dicalcium cuprate (Ca$_{2}$CuO$_{3}$) (Immm), +2% biaxial strain parallel to (100), zero out-of-plane strain
functional: r2SCAN
mean nearest-neighbor separation: 2.088 angstrom
shortest Ca–neighbor distance in the first coordination shell: 2.378 angstrom
distance from calcium to the furthest atom in its first coordination sphere: 2.525 angstrom

C11b Ti$_{2}$Pd
functional: HSE06
average volume per atom: 15.9 Å^3/atom
measured: volume = 16.00 Å³/atom (diffraction)

RhCo$_{7}$ (Fm$\bar{3}$m), constrained to the RhCu$_{7}$ lattice
functional: HSE06
remark: doubtful: the run may have ended in a false, metastable or unconverged electronic or spin state
DOS within ~0.2 eV of E$_{F}$: 0.463 states/eV per atom
spin polarization near the Fermi level: -56.05 %
largest on-site spin moment: 2.092 μ_B

In2Ga2S3Se (P3m1)
functional: LDA
remark: without LO-TO splitting
maximum zone-center phonon frequency (no LO-TO splitting): 336 cm-1

BaSrHfPtO$_{6}$ (Cm)
functional: MACE-MPA-0 (machine-learned potential)
average volume per atom: 13.8 Å^3/atom

GaAl6N3P4 (R3m)
functional: r2SCAN+rVV10
theoretical band gap E$_{g}$: 0.00 eV

Sr$_{3}$TiAl$_{2}$O$_{9}$ (P$\bar{3}$m1)
functional: vdW-DF-cx
theoretical band gap E$_{g}$: 0.00 eV

Sn3Pb2Si3 (Amm2)
functional: r2SCAN
DOS within ~0.2 eV of E$_{F}$: 0.102 states/eV per atom

Cu2GaScTe4 (I-4)
functional: WC
remark: doubtful: it includes the strain energy of another functional's geometry
E$_{form}$: -0.31 eV atom⁻¹

Co3Ga2Ge (Cmmm)
functional: PBEsol+SOC
magnetization M: 0.24 μB/atom

mercury indium selenide (HgIn$_{2}$Se$_{4}$) (P$\bar{4}$2m)
functional: r2SCAN
remark: without LO-TO splitting
maximum zone-center phonon frequency (no LO-TO splitting): 208 cm-1

vacancy-ordered layered perovskite cesium bismuth bromide, biaxially strained by -1.5% in the (0001) plane
functional: rev-vdW-DF2
average volume per atom: 38.4 Å^3/atom
measured: unstrained Cs3Bi2Br9 (P-3m1): volume = 38.79 Å³/atom (diffraction)